{"compound": "Ba2TiTaO6", "space_group": "P4/mmm", "method": "MACE-MPA-0 (machine-learned potential)", "shear modulus (VRH average) [GPa]": 86.65, "Hill Young's modulus EH [GPa]": 216.9, "elastic stiffness constant C11 [GPa]": 292.2, "elastic stiffness constant C12 [GPa]": 99.24, "elastic stiffness constant C13 [GPa]": 87.53, "elastic stiffness constant C33 [GPa]": 199.8}
{"compound": "KTiSn2O6", "space_group": "Amm2", "method": "PBEsol", "ρ [g/cm³]": 3.607, "mean NN distance [angstrom]": 2.004, "cell parameter a [angstrom]": 7.286, "b lattice parameter [angstrom]": 5.833, "lattice parameter c [angstrom]": 9.108, "mean Sn-site bond distance (CN = 6) [angstrom]": 2.505}
{"compound": "cristobalite-type boron phosphate", "space_group": "I-4", "system": "-0.5% uniaxial strain along [100]", "method": "PBE+D3(BJ)", "V/N [Å^3/atom]": 10, "measured": "unstrained BPO4 (I-4): volume = 10.38 Å³/atom (diffraction)"}
{"compound": "AlP3N4", "space_group": "Pmm2", "method": "PBE+D3(BJ)", "V/N [Å^3/atom]": 11}
{"compound": "PbSiGe2", "space_group": "Pmm2", "method": "PBEsol", "cell parameter a [angstrom]": 4.145, "b lattice parameter [angstrom]": 4.188, "lattice parameter c [angstrom]": 5.989, "ρ [g/cm³]": 6.079, "mean NN distance [angstrom]": 2.514, "minimum first-shell distance around Pb [angstrom]": 2.639}
{"compound": "GaAl5As6", "space_group": "Cm", "system": "+2% uniaxial strain along [100]", "method": "PBE", "V/N [Å^3/atom]": 24}
{"compound": "Hf2Ti3SiCN3", "space_group": "Imm2", "method": "PBE", "density of states within about 0.2 eV of the Fermi energy [states/eV per atom]": 0.421}
{"compound": "ordered Ta0.5Nb0.5Sb", "space_group": "Cc", "method": "PET-OMat-S+D3(BJ) (machine-learned potential)", "bulk elastic modulus [GPa]": 143}
{"compound": "Ge3Si3N8", "space_group": "Pm", "method": "rSCAN", "remark": "doubtful: it includes the strain energy of another functional's geometry", "ΔHf [eV atom⁻¹]": -0.7}
{"compound": "YSc2N3", "space_group": "P-3m1", "system": "-2.4% biaxial strain in the (0001) plane", "method": "PBE", "V/N [Å^3/atom]": 12}
{"compound": "CoMn", "space_group": "Pm-3m", "method": "TPSS", "density of states within about 0.2 eV of the Fermi energy [states/eV per atom]": 0.826, "average electron speed at the Fermi level [10⁵ m/s]": 3.198, "electron spin polarization in an energy window around EF [%]": 81.49, "maximum local spin moment [μB]": 2.804}
{"compound": "natroxalate (NaCO2)", "method": "PBEsol", "remark": "doubtful", "directional harmonic mean hole mass ⟨1/mh*⟩⁻¹ [m_e]": 5.637}